First-principles data

GGA-PBEsol predicts that carbon at the phosphorus position (CP) in Hg2GeSiP4 (No. 82) (1 in 20) has a substitution energy of 2.49 eV. r2SCAN meta-GGA predicts that arsenic at the selenium position (AsSe) (next to 3 Cu and 1 Ge) in orthorhombic copper germanium selenide (No. 44) (1 in 15) has a substitution energy of 0.86 eV. HSE06 hybrid DFT predicts that Cl substituting for Se (site 2 of 3) in Cd2Zn4S3Se3 (Pm) (1 in 6) has a computed largest gap near EF of 1.363 eV and a computed energy separation between the highest filled and lowest empty states of 0.000 eV. HISS predicts that the Au6In2Sn (100) surface (No. 12) (8.7 Å film) (remark: doubtful: it includes the strain energy of another functional's geometry) has a specific surface energy of 0.78 J m⁻². SOGGA11 gives a neutral copper vacancy (VCu) in PtNiCuAl (No. 47) (32-atom cell, from the pure elements) (remark: doubtful: it includes the strain energy of another functional's geometry) a defect formation energy of 1.02 eV. r2SCAN meta-GGA predicts that Zr2PtNi2 (No. 127) has a formation enthalpy of -0.73 eV/atom. HSE06 hybrid DFT gives a neutral Mo vacancy in NbMo2Pt (P42/mmc) (32-atom cell) a D(E) averaged from about 0.4 eV below to about 0.4 eV above EF of 0.805 states/eV per atom. GGA-PBEsol predicts that the (100) surface of CaRh2Ge2 (P4/nmm) (6.3 Å film) has a work function Φ of 3.99 eV. rMS-RPBEl gives La2RuPt3P4 (No. 115) a D(E) averaged from about 0.4 eV below to about 0.4 eV above EF of 0.434 states/eV per atom. HISS gives the TaCo3 (100) surface (No. 139) (3.6 Å film) a net magnetic moment μ of 1.03 μB per atom. GGA-PBEsol predicts that a neutral fluorine vacancy (VF) (site 3 of 3) in AgHgF6 (No. 2) (32-atom cell) has an avg. 1NN radial relaxation around the defect (+ outward, − inward) of 0.013 angstrom and a displacement d_max of the most displaced host atom of 0.407 angstrom. HISS predicts that the orthorhombic perovskite NaCoF3 (001) surface (10.7 Å film) (remark: not the ground state) has a computed VBM–CBM gap of 5.95 eV. LDA+U predicts that Ga4NbVP2O16 (I-4) has a computed VBM–CBM gap of 3.95 eV. optB88-vdW gives the (11-20) surface of InAu2Sb (R-3m) (10.4 Å film) a work function Φ of 4.48 eV. DFT-LDA gives a neutral tellurium self-interstitial (Te_{i}) in Pb7Se4Te3 (No. 71) (28-atom cell, from the pure elements) (remark: doubtful: it includes the strain energy of another functional's geometry) a defect formation energy of 1.20 eV. DFT-LDA predicts that Ba6SbAsCl2Br4 (No. 139) has a mh* (harmonic average over directions) of 0.254 m_0 and an E_mix (ref. Ba3AsClBr2 and Ba3SbClBr2, both P4/mmm) of -3.253 meV per atom. r2SCAN+SOC gives yttrium at the lanthanum position (YLa) in Mg3La3PdAu2 (No. 157) (1 in 9) a D(E) averaged from about 0.4 eV below to about 0.4 eV above EF of 0.770 states/eV per atom. r2SCAN+D3(BJ) predicts that zirconium(IV) selenide (ZrSe2) (No. 166) has a computed VBM–CBM gap of 0.56 eV. Measurements on ZrSe2 (P-3m1) find a band gap of 1.18 eV. r2SCAN+SOC predicts that a neutral hydrogen interstitial defect (H_{i}) in Ba2CuGa3Ge4 (No. 115) (30-atom cell) has a D(E) averaged from about 0.4 eV below to about 0.4 eV above EF of 0.271 states/eV per atom. BEEF-vdW gives Hf substituting for Nb in Ti3NbGe8 (C222) (1 in 4) a D(E) averaged from about 0.4 eV below to about 0.4 eV above EF of 0.340 states/eV per atom. r2SCAN meta-GGA gives Pb substituting for Al (next to 8 Al, 2 Mo and 2 Nb) in TaNbMoAl9 (Fmm2) (1 in 27) a D(E) averaged from about 0.4 eV below to about 0.4 eV above EF of 0.337 states/eV per atom. r2SCAN+SOC predicts that a neutral N vacancy (site 2 of 3) in CsNiC3N3S3 (P21/c) (44-atom cell) has a M_tot per cell of 6.997 μ_B, a highest spin moment of any atom of 1.592 μ_B and a largest magnitude of the atomic orbital moment μL of 0.078 μ_B. DFT-LDA predicts that MgCu2-type LaCo2 (remark: doubtful: it includes the strain energy of another functional's geometry) has a formation enthalpy of 0.01 eV/atom. r2SCAN+D3(BJ)-ATM predicts that hafnium at the tungsten position (HfW) (site 3 of 3) in Ti5W3C4 (No. 160) (1 in 12) (remark: doubtful: the average over energy may be far from the value at the Fermi level itself, and can even change the other way) has a D(E) averaged from about 0.4 eV below to about 0.4 eV above EF of 0.632 states/eV per atom.